Simulation summary

MnVF6 (R-3, no. 148) | DFT (r2SCAN) (remark: not the ground state; doubtful: the run may have ended in a false, metastable or unconverged electronic or spin state) | DOS near E_F (about ±0.2 eV) 0.856 states/eV per atom | spin polarisation in the vicinity of the Fermi level -56.16 %
wurtzite manganese telluride | r²SCAN+rVV10 (remark: not the ground state) | highest spin moment of any atom 4.628 Bohr magnetons [lab value: MnTe (hexagonal NiAs type, P63/mmc): ordered moment = 4.8 μB (for Mn, neutron diffraction)]
Zn4SSeTe2 (Cm, no. 8), uniaxial strain ∥ [010]: -3% | Stillinger-Weber (force field) | energy relative to the unstrained structure 8.476 meV/atom | uniaxial stress σ (positive in tension) -3.671 GPa
AgPtW (P4/nmm, no. 129) | EAM (force field) | lowest zone-centre optic mode frequency (negative when imaginary) 46.25 cm-1
Zr2CaTeO8 (Cmmm, no. 65) | DFT (PBEsol) | static dielectric constant κ 18.5
ZnMg3O4 (Pmmm, no. 47), +2.4% (001) biaxial strain | PET-OMAD-S (machine-learned potential) | average κ_L at room temperature 10.80 W/(m·K) | mean phonon thermal conductivity κ_ph at room temperature, excluding phonon-isotope scattering 11.02 W/(m·K)
WYN3 (P21/m, no. 11) | DFT (r2SCAN) (remark: without LO-TO splitting) | maximum zone-center phonon frequency (no LO-TO splitting) 962 cm-1
YScN2 (Pmmn, no. 59) | DFT-LDA | theoretical bandgap 0.00 eV
Sn2Mg2P3As (C2, no. 5), (001)-plane biaxial strain: +2.25%, cell clamped out of plane | PET-MAD-S 1.6 (machine-learned potential) | lowest zone-centre optic mode frequency (negative when imaginary) 86.98 cm-1
CdYCsI6 (P312, no. 149) | PBE0-1/3 | elastic constant C33 9.34 GPa | elastic constant C44 3.45 GPa | ν_H 0.331 | v_L (polycrystal) 1.902 km/s | isotropic aggregate V_S 0.955 km/s | Debye temperature from elastic constants 86.06 K
MoW2Ta (Immm, no. 71), external pressure of 16 GPa | PET-OMAD-S (machine-learned potential) | lowest zone-centre optic mode frequency (negative when imaginary) 153.7 cm-1
Al2YLa (P4/mmm, no. 123) | rMS-RPBEl | theoretical bandgap 0.00 eV